Calculations on PbCd$_2$S$_3$ (Cc) (P1 order) with MACE-MPA-0 (machine-learned potential) yield an energy of formation of -0.52 eV/atom.
With HSE06@PBE, we obtain for a sheet of PtSSe (+2.4% biaxial strain in its plane) a computed smallest direct gap of 2.114 eV.
Calculations on Al$_3$PAs$_2$ (P3m1) with PET-OMat-S (machine-learned potential) (remark: without LO-TO splitting) yield a top optical phonon of 441 cm-1.
With r²SCAN, we obtain for KNbV$_2$O$_8$ (R$\bar{3}$) a net moment of 0.00 μB/atom.
With LDA (VWN), we obtain for cuprite cuprous oxide a computed smallest direct gap of 0.588 eV. When it is measured, the band gap is 2.2 eV (direct).
With PBE, we obtain for L12-ordered Au$_3$Cu (+1.5% biaxial strain in the (001) plane, other dimensions held) (remark: doubtful) a density of states within about 0.2 eV of the Fermi level of 0.272 states/eV per atom and an energy relative to the unstrained cell of 6.217 meV/atom.
Calculations on Li2CO3 (C2/m) with PBE yield an energy of formation of -1.83 eV/atom. Measurements on Li2CO3 (C2/c) find a formation enthalpy of -1200 kJ/mol (thermochemical compilation).
With PBE, we obtain for Co (Fm-3m) a density of states at the Fermi level of 1.224 states/eV per atom, a mean Fermi velocity of 3.764 10⁵ m/s, a spin polarisation near the Fermi level of -73.60 %, a shear modulus (Hill average) of 103.2 GPa, a Young's modulus (Hill average) of 266.3 GPa and an elastic constant C11 of 295.3 GPa. Measurements on it find a Young's modulus of 199.7 GPa (β (fcc), 298 K) and a C11 of 225 GPa (298 K). Measurements on Co (P63/mmc) find a shear modulus of 80 GPa (298 K).
Calculations on InGa$_3$Al$_2$P$_6$ (R3) with PET-MAD-S 1.6+D3(BJ) (machine-learned potential) yield a volume of 20.9 Å³/atom.
Calculations on GaBP$_2$ (P$\bar{4}$m2) with LDA yield a volume of 15.4 Å³/atom.
With PBE+D3(BJ), we obtain for NaCl-type cesium iodide a mean electron mass of 0.35 m_e. Experimentally, CsI (CsCl type, Pm-3m) has an electron mass of 0.96 m_e (polaron mass).
With PBE0@PBE, we obtain for Cd$_5$SnS$_2$Se$_4$ (P3m1) (on the lattice of Cd5ZnS2Se4) a computed smallest direct gap of 2.564 eV.